formula  space group  case  method  remark  result  measured
CaTc2  #194  -  DFT (r2SCAN)  -  computed bandgap energy 0.0 eV  -
RaBa2Sb2  #62  -  r2SCAN+rVV10  -  net spin moment 0.0 Bohr magnetons per atom  -
TcAsP3  P-1  -  hybrid DFT (HSE06)  -  computed bandgap energy 1.2 eV  -
KBiF4  #123  -  DFT (r2SCAN)  -  cell volume per atom 16 Å³ per atom  -
LaMn2Ni3  #191  -  DFT (r2SCAN)  -  density ρ 7.52 g/cm^3; E_compound − E_competing phases 39 meV per atom; E_coh 4.30 eV per atom; N(E_F) 0.50 per eV per atom  -
NiHfWO6  #102  -  r2SCAN+U  -  density ρ 8.34 g/cm^3; E_compound − E_competing phases 56 meV per atom  -
Cs4CdP2  #166  -  hybrid DFT (HSE06)  -  computed bandgap energy 1.4 eV  -
La4ZrSb5  #87  -  DFT (r2SCAN)  -  density ρ 6.35 g/cm^3; E_compound − E_competing phases 63 meV per atom; E_coh 4.74 eV per atom; N(E_F) 0.29 per eV per atom  -
CuSi4P3  #7  -  DFT (r2SCAN)  -  cell volume per atom 18 Å³ per atom  -
UNBr  #67  -  r2SCAN+rVV10  the magnetic order is undecided  maximum local magnetic moment 1.64 Bohr magnetons; μ_0M 0.37 T; spin polarization ratio at the Fermi energy (absolute value) 100 %; FM stabilisation energy against the most favourable competing order 0.0 meV per magnetic atom  -
Cs2AgSbI6  #225  NSP calculation  DFT (r2SCAN)  -  density ρ 4.79 g/cm^3; E_coh 2.39 eV per atom  -
NaBa3AgTe3  #221  -  DFT (r2SCAN)  -  heat of formation -1.3 eV per atom  -
HfCoAs  F-43m  -  DFT (r2SCAN)  -  cell volume per atom 16 Å³ per atom  -
Si3H3OBr7·H2O  #1  -  r2SCAN+D4  -  cell volume per atom 23 Å³ per atom  -
HgAl2S4  #82  -  hybrid DFT (HSE06)  -  computed E_g (direct) 3.24 eV  -
delafossite CoPtO2  -  -  r2SCAN+U  -  net spin moment 0.0 Bohr magnetons per atom  -
Nb2O3I4  #5  -  HSE06+D3  -  cell volume per atom 27 Å³ per atom  -
Ba3SrCuO5  #59  -  DFT (r2SCAN)  -  net spin moment 0.0 Bohr magnetons per atom  -
V2SiC  #194  -  DFT (r2SCAN)  -  density ρ 5.27 g/cm^3; E_compound − E_competing phases 14 meV per atom; E_coh 5.99 eV per atom; N(E_F) 0.48 per eV per atom  -
BaAu2P4  Fddd  -  DFT (PBE)  -  cell volume per atom 24 Å³ per atom  volume = 22.54 Å³/atom (293 K, diffraction)
CuBr  R3m  -  hybrid DFT (HSE06)  -  computed bandgap energy 2.1 eV  CuBr (sphalerite, F-43m): band gap = 2.96 eV (298 K)
brucite (Mg(OH)2)  -  -  HSE06+D3  -  computed bandgap energy 6.6 eV  -
Hg3AlBr4  #2  -  r2SCAN+D4  -  cell volume per atom 32 Å³ per atom  -
brezinaite (Cr3S4)  -  -  DFT (r2SCAN)  -  density ρ 3.90 g/cm^3; E_coh 4.20 eV per atom; N(E_F) 0.17 per eV per atom  density = 4.16 g/cm³